We ran sX-LDA on PdCs2H6 in Fm-3m and found that its computed smallest direct gap is 3.630 eV.
We ran DFT-r2SCAN on TiMoPtNi in Pmmm and found that its formation energy is -0.43 eV per atom.
We ran PET-MAD-S 1.6+D3(BJ) (machine-learned potential) on Ag2Ba2SeTeH2 in P4mm and found that its bulk modulus is 39 GPa.
When AlZnScO4 in R3m is calculated with DFT-PBEsol, the shear modulus (Hill average) is 70.85 GPa, the Young's modulus (Hill average) is 188.6 GPa, the elastic constant C11 is 284.5 GPa, the elastic constant C12 is 138.6 GPa and the elastic constant C13 is 130.8 GPa.
When PbAlMn2 in I4mm is calculated with HSE12s, the density of states within about 0.2 eV of the Fermi level is 0.352 states/eV per atom and the mean Fermi velocity is 3.967 10⁵ m/s.
When ZnPb2HgS4 in P-42m is calculated with DFT-PBEsol, the hole mass (harmonic mean over directions) is 0.635 m_e.
When Ag2ZrY in Amm2 is calculated with DFT-HSE06, the formation energy is -0.05 eV per atom.
We ran DFT-PBEsol on InAl3P3As in Pmm2 (+1.5% biaxial strain in the (001) plane) and found that its energy relative to the unstrained cell is 3.348 meV/atom and its mean in-plane stress, positive in tension is 1.588 GPa.
When Bi4Sr4Rb3K in I4mm (+1.2% (001) biaxial strain) is calculated with SevenNet-0+D3(BJ) (machine-learned potential) (remark: doubtful: it relaxed to a cell whose proportions differ from the given one's by over 8%), the energy relative to the unstrained cell is 1.117 meV/atom and the mean in-plane stress, positive in tension is 0.327 GPa.
When Pb3SnTe4 in Pm-3m is calculated with DFT-HSE06, the computed band gap is 0.41 eV.
When Al3MoNbTi3 in P4mm is calculated with DFT-r2SCAN, the lattice constant a is 3.860 Å, the lattice constant c is 8.710 Å, the density is 5.290 g/cm³ and the mean distance to the nearest neighbour is 2.732 Å.
We ran DFT-HSE06 on alpha-PbF2 in Pnma and found that its computed band gap is 5.56 eV. When PbF2 (phase not stated) is measured, the band gap is 5.8 eV (300 K).
When YRuZn in P-6m2 is calculated with DFT-r2SCAN, the volume is 19.1 Å³ per atom.
When AlInHf4 in P-6m2 is calculated with PET-OMat-S (machine-learned potential), the volume is 20.9 Å³ per atom.
We ran DFT-r2SCAN on CuScHf in P4/mmm and found that its formation energy is -0.08 eV per atom.
We ran PBEsol+DMFT on IrMnYGe2 in F222 and found that its computed band gap is 0.00 eV.
When Sn2GeSi in R3m (+1.5% (0001) biaxial strain) is calculated with DFT-HSE06, the computed band gap is 0.17 eV.
We ran DFT-HSE06 on NbCoPtSi2 in I-4m2 (remark: doubtful: the cells may be in different spin or electronic states, so their differences needn't come from the stated change) and found that its formation energy is -0.50 eV per atom.
When CsCl-type MgAu (+1.5% (001) biaxial strain) is calculated with DFT-HSE06, the computed band gap is 0.00 eV.
When Ti5Ru in Cmmm (+2% uniaxial strain along [100]) is calculated with DFT-PBEsol (remark: without LO-TO splitting), the highest zone-center phonon is 257 cm⁻¹.
When V3Hf3C2N4 in P3m1 (lattice parameters set to Ti3V3C2N4 values) is calculated with N12, the density of states within about 0.4 eV of the Fermi level is 0.412 states/eV per atom.
When MoP2 in C2/m (at 12 GPa) is calculated with DFT-PBEsol, the volume is 13.5 Å³ per atom.
When Tl2FBr in R-3m is calculated with SevenNet-l3i5 (machine-learned potential), the lowest optical phonon at the zone centre (negative if imaginary) is 25.87 cm⁻¹.
When cubic BAs in F-43m (+2% [001] uniaxial strain) is calculated with DFT-PBEsol (remark: without LO-TO splitting), the highest zone-center phonon is 684 cm⁻¹. Measurements on unstrained BAs (zinc blende, F-43m) find a highest zone-centre phonon of 697.7 cm⁻¹ (single crystal, Raman spectroscopy).
We ran MACE-MPA-0+D3(BJ) (machine-learned potential) on ZnCdMg2O4 in I-42m and found that its volume is 12.9 Å³ per atom.
When Zn5CaTe6 in P3m1 is calculated with TASK, the electron effective mass is 0.17 electron masses.
When CdAuCsSe2 in Cmme (+1.5% (001) biaxial strain) is calculated with DFT-r2SCAN, the computed band gap is 2.21 eV.
When In2AlCo4Ge in Pmmm is calculated with DFT-r2SCAN, the volume is 13.4 Å³ per atom.
When Tl2MgCaBr6 in R-3 is calculated with GW (G0W0 from PBEsol), the computed band gap is 5.29 eV.
When Zn2ZrCd in P4/mmm is calculated with PET-MAD-S 1.6 (machine-learned potential) (remark: doubtful: it relaxed to a cell whose proportions differ from the given one's by over 8%), the volume is 18.0 Å³ per atom.
When Co2Pd3Mg in P-3m1 is calculated with DFT-HSE06, the density of states within about 0.2 eV of the Fermi level is 0.207 states/eV per atom, the spin polarisation near the Fermi level is -19.66 % and the largest spin moment on one atom is 2.158 μB.
We ran DFT-r2SCAN on GaInNAs in P3m1 and found that its formation energy is -0.11 eV per atom.